Calculated properties

1. MgTaPt<sub>2</sub> (space group P4/mmm): HISS calculated band gap 0.00 eV
2. Sn<sub>3</sub>PbGe<sub>4</sub>Si<sub>4</sub> (space group P1): HSE06 hybrid DFT (remark: doubtful) calculated band gap 0.41 eV
3. CdZn2O3 (space group P3m1): HSE06 hybrid DFT calculated band gap 1.44 eV
4. BaPtNiAs<sub>2</sub> (space group I-4m2): v2-sregTM calculated band gap 0.00 eV
5. AlS (space group P63/mmc), at 3 GPa: HSE06+D3 calculated band gap 2.12 eV
6. B19 TiPt, +4.5% axial strain along [001] at fixed cross-section: DFT (PBEsol) calculated band gap 0.00 eV
7. ordered Ga<sub>0.4</sub>Al<sub>0.6</sub>As (space group Cm), -2.4% axial strain along [100] at fixed cross-section: HSE06 hybrid DFT calculated band gap 1.88 eV
8. K<sub>2</sub>ThSnS<sub>4</sub> (space group P2/m): HISS+SOC calculated band gap 2.12 eV
9. InAlP2 (space group P-4m2), +1.5% biaxial strain in the (100) plane: GW (G0W0 from HSE06) calculated band gap 2.28 eV [expt.: In0.5Al0.5P (zincblende random alloy, F-43m): smallest direct gap = 2.6 eV (film, low-temperature optical absorption)]
10. LiLa<sub>2</sub>CuO<sub>2</sub>S<sub>2</sub> (space group P-4m2), biaxial ε<sub>∥</sub> = +0.8%, (100) plane: r2SCAN+D4 calculated band gap 2.38 eV
11. SrAgIn<sub>2</sub> (space group R3m): MS0 calculated band gap 0.00 eV
12. CClN (space group Pmmn), under 3 GPa pressure: HSE06+D3 calculated band gap 6.73 eV
13. Ag3CuCl4 (space group I-42m), +1.2% biaxial strain in the (100) plane: HSE06 hybrid DFT calculated band gap 2.16 eV
14. ZnCd<sub>2</sub>Al<sub>2</sub>Te<sub>6</sub> (space group P1): HSE06 hybrid DFT calculated band gap 2.24 eV
15. In<sub>2</sub>Al<sub>2</sub>N<sub>3</sub>P (space group Pmm2), keeping the Ga<sub>2</sub>Al<sub>2</sub>N<sub>3</sub>P lattice: DFT-LDA (remark: doubtful: the gap is so narrow that the bands may be crossed or inverted) calculated band gap 0.09 eV
16. ordered Mg<sub>0.4</sub>Zn<sub>0.6</sub>Se<sub>0.6</sub>Te<sub>0.2</sub>S<sub>0.2</sub> (space group Cm): rev-vdW-DF2 calculated band gap 1.09 eV
17. BeMg<sub>3</sub>S<sub>4</sub> (space group P-43m): r2SCAN meta-GGA calculated band gap 4.17 eV
18. ordered Mg<sub>0.25</sub>Zn<sub>0.75</sub>Se<sub>0.5</sub>Te<sub>0.5</sub> (space group P3m1), biaxial ε<sub>∥</sub> = -2.4%, (0001) plane: r2SCAN meta-GGA calculated band gap 1.19 eV
19. wurtzite beryllium monoxide, biaxial ε<sub>∥</sub> = -2%, (10-10) plane: HSE06 hybrid DFT calculated band gap 9.87 eV [expt.: unstrained BeO (wurtzite, P63mc): band gap = 10.6 eV]
20. WC-type hafnium monosulfide, biaxial ε<sub>∥</sub> = -2.4%, (11-20) plane: HSE06 hybrid DFT calculated band gap 0.00 eV
21. MgPt<sub>2</sub>In (space group Cmcm): HSE06 hybrid DFT calculated band gap 0.00 eV
22. RbVBr<sub>6</sub> (space group C2/m): r2SCAN+rVV10 calculated band gap 0.47 eV
23. WPd<sub>4</sub> (space group I4/m): PBEsol+DMFT calculated band gap 0.00 eV
24. BeZnSnSiAs<sub>4</sub> (space group I-4): DFT-LDA calculated band gap 0.59 eV